- Hf2Al (P63/mmc): SevenNet-l3i5 (machine-learned potential) mean atomic volume 19.9 Å^3/atom
- SrCaP (P2/m): r2SCAN+rVV10 mean atomic volume 38.3 Å^3/atom
- InGaS3 (Cmc21): rVV10 mean atomic volume 23.1 Å^3/atom
- wurtzite MgSe (P63mc), +1.5% uniaxial strain along [11-20]: SevenNet-0+D3(BJ) (machine-learned potential) mean atomic volume 26.1 Å^3/atom
- SrB2S4 (Cccm): revPBE0 mean atomic volume 20.1 Å^3/atom [measured: SrB2S4 (R-3): volume = 21.93 Å³/atom (diffraction)]
- K4Cu4SeS3 (Imm2), +2.4% biaxial strain in the (010) plane: N12 mean atomic volume 22.7 Å^3/atom
- TiPtTe4 (P-3m1): LDA mean atomic volume 24.6 Å^3/atom
- CdZn3TeSSe2 (Amm2): r2SCAN mean atomic volume 24.8 Å^3/atom
- AuMo2C (R-3m): r2SCAN+SOC mean atomic volume 13.9 Å^3/atom
- rock-salt CaO (Fm-3m): LDA mean atomic volume 13.0 Å^3/atom [measured: volume = 13.94 Å³/atom (298 K, diffraction)]
- K2PtC2 (P-3m1): r2SCAN mean atomic volume 23.8 Å^3/atom
- NaAsSe2 (R3m): PET-OMAD-S (machine-learned potential) mean atomic volume 23.0 Å^3/atom [measured: NaAsSe2 (Pc): volume = 25.47 Å³/atom (100 K, diffraction)]